DFT results

| Compound | Symmetry | System | Method | Remark | Result | experimental value |
|---|---|---|---|---|---|---|
| Ba2C3 | C2/m | (001) surface | r²SCAN+rVV10 | - | ionization energy 1.6 eV | - |
| polydymite (Ni3S4) | - | - | DFT (r2SCAN) | - | bulk modulus K 102 GPa | - |
| TlCuS | No. 62 | - | r²SCAN+rVV10 | - | volume per atom 22 Å³ per atom | - |
| CaAl3SiN5 | P21 | (100) surface | DFT (r2SCAN) | - | ionization energy 4.2 eV | - |
| LaFeGe2O7 | No. 5 | - | DFT (r2SCAN) | - | enthalpy of formation -2.2 eV/atom | - |
| Ca4AlSi3 | No. 44 | - | DFT (PBEsol) | - | volume per atom 24 Å³ per atom | - |
| Tm6ZnSb2 | No. 189 | - | DFT (PBEsol) | - | enthalpy of formation -0.6 eV/atom | - |
| (100) CsRbSc2O4 surface | No. 99 | - | r²SCAN+rVV10 | - | surface energy γ 0.8 J m⁻² | - |
| RbPtSb | No. 198 | - | DFT (r2SCAN) | - | ρ 7.20 g/cm^3; formation energy ΔEcp relative to the most competing phases -51 meV/atom; cohesive energy of the solid 3.57 eV/atom; total DOS at the Fermi energy 0.20 per eV per atom | - |
| (100) Li6TlSn8Br24 surface | No. 5 | - | DFT (r2SCAN) | - | surface energy γ 0.1 J m⁻² | - |
| Cu2GaAlO4 | No. 12 | - | hybrid DFT (HSE06) | - | calculated energy band gap 2.9 eV | CuAl0.5Ga0.5O2 (alloy, R-3m): band gap = 2.84 eV (optical absorption) |
| Zr6Co5Bi6 | No. 25 | neutral V_Zr center, Zr-rich | DFT (r2SCAN) | - | formation enthalpy 0.3 eV | - |
| RbKHfO2(O2) | No. 14 | - | DFT (r2SCAN) | - | shear elastic modulus 18 GPa; modulus of elasticity 47 GPa | - |
| Mg2PdF6 | P42/mnm | (210) surface | DFT (r2SCAN) | may be polar | surface energy γ 0.8 J m⁻² | - |
| CdSc4Hf(AsO4)6 | No. 8 | - | DFT (r2SCAN) | - | enthalpy of formation -2.3 eV/atom | - |
| Y2HgMn4Te4O24 | P-1 | - | r²SCAN+U | - | volume per atom 13 Å³ per atom | - |